| compound | space group | theory | result | lab value |
|---|---|---|---|---|
| CdF6NaZn | P42nm, #102 | hybrid DFT (HSE06) | maximum absolute site-projected moment within Zn spheres 0.24 μB; maximum absolute site-projected moment within F spheres 0.20 μB | - |
| H4NO7V3 | P-1, #2 | hybrid DFT (HSE06) | maximum absolute site-projected moment within V spheres 0.72 μB | - |
| AsBa2NNi | P4/mmm, #123 | hybrid DFT (HSE06) | maximum absolute site-projected moment within Ni spheres 0.21 μB | - |
| Se8Ti5 | C2/m, #12 | hybrid DFT (HSE06) | maximum absolute site-projected moment within Ti spheres 0.63 μB | - |
| orthorhombic sodium manganese dioxide | - | hybrid DFT (HSE06) | maximum absolute site-projected moment within Mn spheres 3.31 μB | NaMnO2 (C2/m): ordered moment 2.92 μB (for Mn, neutron powder diffraction) |
| BaBrMnO2 | Cmcm, #63 | hybrid DFT (HSE06) | maximum absolute site-projected moment within Mn spheres 3.23 μB | - |
| NOTi2 | P4/mmm, #123 | hybrid DFT (HSE06) | maximum absolute site-projected moment within Ti spheres 0.74 μB | - |
| Cl6LiW | P1, #1 | hybrid DFT (HSE06) | maximum absolute site-projected moment within W spheres 0.60 μB | - |
| MnO10Si4Sr | P4/ncc, #130 | hybrid DFT (HSE06) | maximum absolute site-projected moment within Mn spheres 4.13 μB | - |
| Cl7Cs3Pd2 | I4/mmm, #139 | hybrid DFT (HSE06) | maximum absolute site-projected moment within Pd spheres 1.07 μB | - |
| F8LaSr2 | Immm, #71 | hybrid DFT (HSE06) | maximum absolute site-projected moment within F spheres 0.46 μB | - |
| F6FeSc | R-3, #148 | hybrid DFT (HSE06) | maximum absolute site-projected moment within Fe spheres 4.15 μB | - |
| Ag3Br8Th | R-3m, #166 | hybrid DFT (HSE06) | maximum absolute site-projected moment within Br spheres 0.18 μB; maximum absolute site-projected moment within Ag spheres 0.12 μB | - |
| CaGa2VO6 | C2/c | hybrid DFT (HSE06) | maximum absolute site-projected moment within V spheres 0.74 μB | - |
| CaCl5FeTl | C2/c, #15 | hybrid DFT (HSE06) | maximum absolute site-projected moment within Fe spheres 3.52 μB | - |
| SrNi2(AsO4)2·2H2O | C2/m, #12 | hybrid DFT (HSE06) | maximum absolute site-projected moment within Ni spheres 1.73 μB | - |